| Formula | Space group | System | Functional | Remark | Result | lab value |
|---|---|---|---|---|---|---|
| YbKSiS4 | P21 | - | HSE06+D3 | - | cell parameter a 6.240 angstrom; b 6.449 angstrom; unit-cell parameter c 8.340 angstrom; unit cell parameter beta 108.24 ° | a = 6.316, b = 6.557, c = 8.571 Å (single crystal, 298 K, single-crystal X-ray diffraction, on the paper's own axes) |
| cubic perovskite MnTlCl3 | Pm-3m | - | MS2 | - | aggregate shear modulus 19.0 GPa; Young's modulus (isotropic average) 49.2 GPa; Poisson's ratio of a randomly oriented polycrystal 0.295; elastic modulus C11 69.0 GPa; elastic modulus C12 25.4 GPa; elastic modulus C13 25.4 GPa | - |
| CaC2 | I4/mmm | - | MS2 | - | cell parameter a 3.864 angstrom; unit-cell parameter c 6.383 angstrom | a = 3.87, c = 6.37 Å (C11, CaC2 type, form stable below 480 C) |
| hcp Y | - | - | vdW-DF2 | - | volume 33.6 Å³ per atom | volume 33.18 Å³/atom (diffraction) |
| CaZn2N2 | P-3m1 | - | PBEsol | - | volume 12.1 Å³ per atom | - |
| tetragonal TlInTe2 | I4/mcm | - | r2SCAN | - | cohesive energy per atom 2.75 eV atom⁻¹ | - |
| CsCl-type AgLa | Pm-3m | - | LAK | - | elastic modulus C33 66.0 GPa; elastic modulus C44 18.9 GPa; elastic modulus C66 18.9 GPa | C44 20.9 GPa (270 K, elastic constant measurement) |
| inverse spinel TiFe2O4 | Imma | - | revPBE+D3 | D3 may have made this false | m_spin(Fe) 3.19 μ_B | TiFe2O4 (phase not stated): ordered moment 4.2 μB (for Fe, 4.2 K) |
| η-Sn4Au | Ccce | - | vdW-DF2 | - | cell parameter a 6.880 angstrom; b 12.791 angstrom; unit-cell parameter c 6.912 angstrom | a = 6.547, b = 11.757, c = 6.496 Å (X-ray diffraction, on the paper's own axes) |
| β-GaS | P63/mmc | - | PBEsol | - | static dielectric constant 8.3 | static permittivity 8.63 (average over crystal directions) |
| AuBe5-type ZrNi5 | F-43m | - | LAK | - | cell parameter a 6.779 angstrom | a = 6.708 Å (powder, X-ray diffraction) |
| ZrRb2F6 | P-3m1 | - | RPBE | without LO-TO splitting | maximum zone-center phonon frequency (no LO-TO splitting) 536 1/cm | - |
| jalpaite CuAg3S2 | - | structure from r2SCAN relaxation | G₀W₀@r2SCAN, plus r2SCAN's shift by spin-orbit coupling | - | theoretical electronic band gap 0.91 eV | optical gap 1.05 eV (at room temperature, by diffuse reflectance, on a powder) |
| P-phase NbNaO3 | Pbcm | - | r2SCAN | - | theoretical electronic band gap 2.86 eV | band gap 3.48 eV |
| CdEr2S4 | Fd-3m | - | r2SCAN | - | cell parameter a 11.148 angstrom | a = 11.1 Å (spinel) |
| corundum (Al2O3) | - | - | rVV10 | - | compressional wave velocity v_p 10.5 km/s; transverse sound speed c_T 6.12 km/s; Debye temperature T_D 974 K | longitudinal speed of sound 11000 m/s, or 11 km/s (sapphire, average value), transverse speed of sound 6.373 km/s (corundum, polycrystal, 298 K, ultrasonic interferometry), Debye temperature 1026 K (from elastic constants, from Voigt-Reuss-Hill speeds of measured elastic constants) |
| InNaTe2 | I4/mcm | - | LDA | - | formation energy from the elements -0.56 eV atom⁻¹ | - |
| rock-salt RbI | Fm-3m | - | PBE | - | cell parameter a 7.488 angstrom | a = 7.342 Å (fcc, 298 K) |
| chalcostibite CuSbS2 | Pnma | - | r2SCAN0 | - | volume 21.0 Å³ per atom | volume 20.69 Å³/atom (diffraction) |
| Cs2PdSe8 | I41/acd | - | RPBE | - | volume 41.7 Å³ per atom | - |
| CaCu5-type LaNi5 | P6/mmm | - | rVV10 | - | volume 14.7 Å³ per atom | volume 14.42 Å³/atom (diffraction) |
| Y3Ga5O12 | Ia-3d | - | r2SCAN+rVV10 | - | static dielectric constant 12.2 | static permittivity 12.6 (garnet) |
| corundum-type Ti2O3 | - | - | BLYP | - | bulk modulus B 201 GPa | bulk modulus 207.6 GPa (adiabatic) |
| NbI5 | P-1 | - | PBE0 | - | volume 46.0 Å³ per atom | volume 37.95 Å³/atom (diffraction) |